rock-salt CoO (Fm-3m) / r²SCANh / calculated band gap 2.62 eV
MnP-type NiSi / r²SCAN0 / average volume per atom 11.6 Å³/atom; vs experimental value: volume = 12.09 Å³/atom (diffraction)
δ-YH2 (Fm-3m, #225) / LAK / unit-cell parameter a 5.254 Å; vs experimental value: a = 5.205 Å
orthorhombic RbSb (P2_12_12_1, #19), structure relaxed with r2SCAN+rVV10 / PBEsol-1/2 / calculated band gap 0.76 eV; vs experimental value: band gap = 0.88 eV
honeycomb Li2IrO3 / revPBE / net magnetic moment μ 0.00 μB per atom
triclinic Hg7InS6Cl5 (P-1, #2) / revPBE+D3 / E_form -0.51 eV/atom
monoclinic NbF5 (C2/m, #12) / MS2 / E_form -3.04 eV/atom; vs experimental value: formation enthalpy = -1813.8 kJ/mol (298 K)
Ni3Ti-type ZrPd3 / optB86b-vdW / unit-cell parameter a 5.640 Å / cell parameter along the c axis 9.268 Å; vs experimental value: a = 5.612, c = 9.235 Å